First-principles data

MoSTe (space group R-3m) by rev-vdW-DF2 → ρ_calc 6.797 g/cm³, average nearest-neighbor distance 2.532 Å, a 3.325 Å, lattice constant c 39.14 Å, mean bond length between the Mo site and its 3 nearest neighbours 2.408 Å
VSnO2 (space group No. 166) by r2SCAN meta-GGA → average volume per atom 13.6 Å³/atom
ZrGeO4 (space group R-3m) by MACE-MPA-0 (machine-learned potential) → average volume per atom 10.4 Å³/atom [expt.: ZrGeO4 (I41/a): volume 10.41 Å³/atom (diffraction)]
Fe2Au6Ni (space group No. 12) by r2SCAN meta-GGA → electronic DOS in a window of about ±0.2 eV centered on the Fermi energy 0.469 states/eV per atom, spin polarization P close to the Fermi level -41.17 %, largest local spin magnetic moment μ_spin 3.477 Bohr magnetons
Y6Ga3O2 (space group No. 139) by DFT (PBEsol) → computed bandgap 0.00 eV
C10H6Cl2AuI4N2 (space group No. 2), (001)-plane biaxial strain: -1% by rVV10 → average volume per atom 17.4 Å³/atom
Ti4AlSnC2 (space group No. 187), lattice fixed to that of Ti4AlGeC2 by LAK → electronic DOS in a window of about ±0.2 eV centered on the Fermi energy 0.316 states/eV per atom
Cr2ZnN (space group No. 194) by HSE06 hybrid DFT → lowest optical phonon frequency at Γ (imaginary shown as negative) 84.45 cm⁻¹
NbSnPtS6 (space group No. 156) by MS-PBEl (remark: doubtful: it includes the strain energy of another functional's geometry) → formation enthalpy -0.49 eV atom⁻¹
SnW2Se8 (space group No. 164) by SOGGA → computed bandgap 0.00 eV
In3Ga3P2Sb3As (space group No. 1) by DFT (PBEsol) → average volume per atom 27.3 Å³/atom
ordered ZnAs0.75P1.25 (space group No. 1), lattice fixed to that of Cd4As3P5 by DFT (PBEsol) → computed lowest direct band-gap energy E_dir 1.177 eV
BaMn2F6 (space group No. 162), FM configuration by DFT (PBEsol) → a 5.566 Å, lattice constant c 5.480 Å, ρ_calc 4.079 g/cm³, average nearest-neighbor distance 2.164 Å
chalcopyrite MgGeP2, (001)-plane biaxial strain: +2% by PET-OMat-S (machine-learned potential) → average volume per atom 22.9 Å³/atom
ScNiAl2 (space group No. 63), +3.6% strain applied along the [100] axis by N12 → 589 nm reflectivity 54.81 %, refractive index at a wavelength of 589 nm 2.925, extinction coefficient k at 589 nm 3.239, refractive index at a wavelength of 193 nm 1.033, extinction coefficient k at 193 nm 2.425
CrPt5 (space group No. 123), (001)-plane biaxial strain: +0.5% by DFT (PBEsol) → perpendicular strain ε_⊥ along the (001) normal -0.538 %
ordered HfPtS1.5Se2.5 (space group No. 156), +1% strain applied along the [1-100] axis by HSE06+D3 → a 3.684 Å, lattice constant c 23.29 Å, ρ_calc 7.556 g/cm³, average nearest-neighbor distance 2.516 Å, shortest bond length from S to its first coordination sphere 2.414 Å, distance from sulfur to the furthest atom in its first coordination sphere 2.536 Å
MgCdSe2 (space group P-4m2) by HSE06 hybrid DFT → computed lowest direct band-gap energy E_dir 2.435 eV, G_H 16.88 GPa, aggregate Young's modulus Y (VRH) 45.46 GPa, C11 77.64 GPa, C12 28.94 GPa, C13 42.78 GPa
K2PbHfSe4 (space group No. 10) by HSE06 hybrid DFT → computed lowest direct band-gap energy E_dir 1.306 eV
HfSn3S4Se2Te2 (space group No. 8) by r²SCAN+D3(BJ) → shortest bond length from Sn to its first coordination sphere 2.610 Å, distance from tin to the furthest atom in its first coordination sphere 2.887 Å
Au2Co2TeO6 (space group No. 12), (010)-plane biaxial strain: +3% by HSE06 hybrid DFT → magnetization M 0.55 μB per atom
CdHgZn2Te4 (space group Pm), +1.2% biaxial strain in the (001) plane by r2SCAN meta-GGA → harmonic mean of the directional hole effective masses 0.193 m_e, energy relative to the unstrained structure 2.165 meV/atom, mean in-plane normal stress in the tension-positive convention 0.947 GPa
LaKF4 (space group P4/mmm), on the lattice of LaAgF4 by PBEsol+U+D3(BJ) → compression modulus 84 GPa
TaRh2Al5 (space group No. 139) by DFT (PBEsol) → average volume per atom 14.6 Å³/atom
Ti2Rh (space group No. 139), pressure: 5 GPa by PET-OMat-S (machine-learned potential) → average volume per atom 15.0 Å³/atom
Ba2BiI (space group R-3m) by DFT (PBEsol) (remark: doubtful) → low-frequency dielectric constant 15.0
Cu2CoAl3 (space group No. 123) by DFT-LDA → computed bandgap 0.00 eV
MnSTe (space group No. 216) by DFT (PBEsol) → longitudinal sound velocity v_l (polycrystalline) 4.380 km s⁻¹, isotropic aggregate V_S 2.449 km s⁻¹, Debye temperature Θ_D from the average sound velocity 307.4 K
BaAg2SnSe3Te (space group No. 1), (001)-plane biaxial strain: -3% by MS-B86bl → average volume per atom 30.2 Å³/atom
hexagonal Y2O3 (space group No. 164), -1.2% strain applied along the [1-100] axis by PBEsol0 → computed bandgap 6.44 eV [expt.: unstrained Y2O3 (Ia-3): band gap 5.6 eV (approximate)]
A15 Mo3Al, -1% strain applied along the [111] axis by DFT (PBEsol) → average volume per atom 14.9 Å³/atom
DyFe3B2 (space group No. 191), under +4.5% shear between [11-20] and [0001] by PBEsol+DMFT → max. long-lived d moment (PM state) 0.581 Bohr magnetons, max. d-shell μ_inst 1.790 Bohr magnetons, quasiparticle mass enhancement 1.773